Simulation summary

Task: estimate the DFT (PBEsol) result for hexagonal YPdAl (space group P-62m, #189).
Answer: atomic volume 19.4 Å³/atom

Task: estimate the DFT-LDA result for Li_i^{0} in hexagonal SrIn2P2 (space group P6_3/mmc, #194) (30-atom cell) (remark: doubtful).
Answer: total magnetic moment per cell 0.002 Bohr magnetons and largest local spin magnetic moment μ_spin 0.000 Bohr magnetons

Q: What does DFT (PBE) give for L21 TiAlCo2 (remark: doubtful)?
A: The net spin moment is 0.00 Bohr magnetons per atom.
Measurements on it find a saturation moment per atom of 0.185 μB.

Q: What does optB88-vdW give for the TiSi2-type titanium digermanide(100) surface (5.0 Å film)?
A: The density of states N(E) averaged over approximately E_F ± 0.2 eV is 0.725 states/eV per atom.

Task: estimate the PET-OMAD-S (machine-learned potential) result for tetragonal HfZrAl6 (space group I4mm, #107).
Answer: formation energy -0.44 eV per atom

Q: What does PBEsol+D3(BJ)-ATM give for rhombohedral GaAl4PAs4 (space group R3m, #160)?
A: The calculated E_g^dir is 1.479 eV.

Task: estimate the DFT (PBE) result for trigonal Zn6SeS2Te3 (space group P31m, #157).
Answer: bulk modulus B 51 GPa

Q: What does DFT (PBEsol) give for a neutral Mo vacancy (site 2 of 2) in Mo2RuN3 (space group Cc) (36-atom cell)?
A: The density of states N(E) averaged over approximately E_F ± 0.4 eV is 0.537 states/eV per atom.

Q: What does r2SCAN meta-GGA give for trigonal V3Co2NiSi3 (space group P3m1, #156)?
A: The density of states N(E) averaged over approximately E_F ± 0.4 eV is 0.403 states/eV per atom, the spin polarization P close to the Fermi level is 45.98 % and the largest local spin magnetic moment μ_spin is 0.839 Bohr magnetons.

Task: estimate the PET-OMAD-S+D3(BJ) (machine-learned potential) result for a sheet of rhombohedral cadmium(II) chloride (CdCl2) (space group R-3m, #166) (1 layer).
Answer: cleaving energy 0.28 J/m2

Task: estimate the DFT (PBE) result for the CrB-type calcium monosilicide(001) surface (9.7 Å film).
Answer: work function 3.41 eV

Q: What does DFT (PBEsol) give for As_S (next to 2 P) in monoclinic AgTePS (space group Cc, #9) (12.5% As)?
A: The a is 13.13 Å, the b-axis length is 4.282 Å, the lattice constant c is 12.73 Å, the average nearest-neighbor distance at the 2-coordinate dopant site is 2.356 Å and the per-atom volume change ΔV/V_0 is -1.638 %.

Task: estimate the DFT (PBEsol) result for tetragonal CoNiSi4 (space group P4/mmm, #123).
Answer: a 3.780 Å, lattice constant c 5.312 Å, D_calc 5.032 g/cc, average nearest-neighbor distance 2.302 Å and average bond length from Ni to its 8 closest atoms 2.322 Å

Task: estimate the DFT (PBEsol) result for orthorhombic strontium stannate (SrSnO3) (space group Imma, #74).
Answer: a 5.712 Å, b-axis length 8.045 Å, lattice constant c 5.766 Å, D_calc 6.376 g/cc, average nearest-neighbor distance 2.144 Å and average bond length from Sn to its 6 closest atoms 2.063 Å
In the lab, SrSnO3 (perovskite, Pnma) shows a density of 6.434 g/cm³ (from unit-cell volume).

Task: estimate the HSE06@PBE result for the wurtzite indium(III) phosphide(10-10) surface (14.6 Å film).
Answer: IP 5.54 eV
When InP (F-43m) is measured, the ionisation energy is 5.7 eV (photoemission threshold).

Q: What does DFT (PBE) give for the (100) surface of La4N2S3 (space group Pnnm) (6.8 Å film) (remark: doubtful: the cells may differ in a second way, such as a distortion that only some of them made, so their differences needn't come from the stated change)?
A: The electron affinity is 3.19 eV.